Computed values

At the r²SCAN level, ReMoTaHf3Ba6O18 (Pm, #6) shows a spin-spiral stabilization energy relative to the most stable collinear configuration of 7.6 meV per magnetic atom, a spin-spiral rotation angle per unit length of 193 ° per nm, a spin-spiral wavelength λ of 19 angstrom and an angular deviation δθ from collinearity for the nearest twisted spin pair in the magnetic spiral of 68 deg.

According to r²SCAN+rVV10, VMnCuSe4 (I222, #23) has a maximum magnetic moment on an individual atom of 4.12 Bohr magnetons, a magnetic polarization J of 0.00 T and an energetic preference for ferromagnetism over the lowest-lying alternative ordering of -8 meV per magnetic atom.

At the r²SCAN level, CuPt2Fe (P4/mmm, #123) shows a magnetic moment per atom of 0.0 μB per atom.

At the r²SCAN+rVV10 level, MoBiSbSe5 (P1, #1) shows a ΔE_f of -0.4 eV per atom.

At the r²SCAN level, CrIr2MoO10 (P1) shows a maximum magnetic moment on an individual atom of 0.94 Bohr magnetons, a magnetic polarization J of 0.14 T and a spin polarization ratio at the Fermi energy (absolute value) of 32 %.

According to r²SCAN+rVV10, MnCo3Se4 (I-42m, #121) has a magnetic moment per atom of 0.2 μB per atom.

According to r²SCAN+rVV10, Mn2Zn4Ba2As2Te5 (I-4m2, #119) has a magnetic moment per atom of 0.0 μB per atom.

At the r²SCAN+rVV10 level, γ-AlNaO2 shows a ΔE_f of -2.8 eV per atom. As measured, AlNaO2 (Pna21) has a formation enthalpy of -1137.3 kJ/mol (298 K).

According to r²SCAN, the (20-21) surface of FeRu3 (P63/mmc) has a workfunction of 4.8 eV.

According to r²SCAN+U, calcite-type VBO3 (R-3c) has a ΔE_f of -2.6 eV per atom.

According to r²SCAN, MoBa3S6 (Cmc21, #36) has a theoretical direct band gap of 0.46 eV.

At the r²SCAN+rVV10 level, CrBi2S4 (C2/m, #12) (remark: the magnetic order is undecided) shows a maximum magnetic moment on an individual atom of 3.34 Bohr magnetons, a magnetic polarization J of 0.29 T, a spin polarization ratio at the Fermi energy (absolute value) of 100 % and an energetic preference for ferromagnetism over the lowest-lying alternative ordering of 5 meV per magnetic atom.

According to r²SCAN+rVV10, AcSbS3 (C2/c, #15) has a magnetic moment per atom of 0.0 μB per atom.

According to r²SCAN, Ti8Si (Cmmm) (remark: the magnetic order is undecided) has a magnetic moment per atom of 0.0 μB per atom.

At the r²SCAN+rVV10 level, Sc2Si2N4Se (Pbca, #61) shows an atomic volume of 13 Å³/atom.

According to r²SCAN, NbSc2O5 (P21, #4) (spin-restricted) has a D_calc of 4.18 g/cc and a cohesive energy (E_coh) of 6.98 eV per atom.

According to r²SCAN+U, ZrNiO3 (Cmcm, #63) has a maximum magnetic moment on an individual atom of 1.66 Bohr magnetons, a magnetic polarization J of 0.00 T and an energetic preference for ferromagnetism over the lowest-lying alternative ordering of -0.9 meV per magnetic atom.

At the r²SCAN level, UPaLiO6 (C2/m, #12) shows a D_calc of 8.69 g/cc and a cohesive energy (E_coh) of 6.71 eV per atom.

At the r²SCAN level, GaMnCr2C (P4/mmm, #123) shows a bulk modulus B_0 of 117 GPa.

At the r²SCAN+rVV10 level, Al2CuLiTe4 (I-4, #82) shows a modulus of rigidity (G) of 20 GPa and a Young's modulus E of 52 GPa.

According to r²SCAN+DMFT at 600 K with a fixed double counting, Mg2CoRh5B2 (P4/mbm) (double counting: fixed, bands: r2scan, kelvin: 600) has a DMFT magnetic-ion character of the band-edge states (lesser of the two edge values, 0 if there is no gap or a broad band defines it) of 0.00 %.

At the r²SCAN+U level, WCrO4 (Cmmm, #65) shows an atomic volume of 11 Å³/atom.

According to r²SCAN, AlLa2O4 (P21/c, #14) has a D_calc of 5.29 g/cc, an E_compound − E_competing phases of 56 meV atom⁻¹ and a cohesive energy (E_coh) of 6.70 eV per atom.

According to r²SCAN, BiSnBa (P-6m2, #187) (spin-restricted) has a D_calc of 6.66 g/cc, a cohesive energy (E_coh) of 3.20 eV per atom and a density of states at the Fermi energy of 0.363 per eV per atom.

According to r²SCAN+rVV10, Cr3LaAs3 (P21/m, #11) has a maximum magnetic moment on an individual atom of 3.11 Bohr magnetons, a magnetic polarization J of 0.00 T and a spin polarization ratio at the Fermi energy (absolute value) of 0.00 %.

According to r²SCAN+rVV10, SnInSiN3 (Cc, #9) has a D_calc of 6.62 g/cc, an E_compound − E_competing phases of 213 meV atom⁻¹ and a cohesive energy (E_coh) of 4.58 eV per atom.

According to r²SCAN, Sc9B (C2/m) (remark: the magnetic order is undecided) has a maximum magnetic moment on an individual atom of 0.50 Bohr magnetons, a magnetic polarization J of 0.30 T, a spin polarization ratio at the Fermi energy (absolute value) of 1 % and an energetic preference for ferromagnetism over the lowest-lying alternative ordering of 1 meV per magnetic atom.

At the r²SCAN level, SrO (Pm-3m, #221) shows a bulk modulus B_0 of 102 GPa. In the lab, SrO (Fm-3m) shows a bulk modulus of 91 GPa (powder, high-pressure X-ray diffraction).

At the r²SCAN+U level, Ti2MnGeO6 (P-1, #2) shows a ΔE_f of -2.7 eV per atom.

At the r²SCAN level, Mn2CsSbBr2 (P-42m, #111) shows a D_calc of 4.30 g/cc, an E_compound − E_competing phases of 69 meV atom⁻¹ and a cohesive energy (E_coh) of 3.09 eV per atom.

According to r²SCAN, Na2BeO2 (Ibam) has a magnetic moment per atom of 0.0 μB per atom.

According to r²SCAN, Zn3Fe2SiS8 (P21) has a modulus of rigidity (G) of 25 GPa and a Young's modulus E of 64 GPa.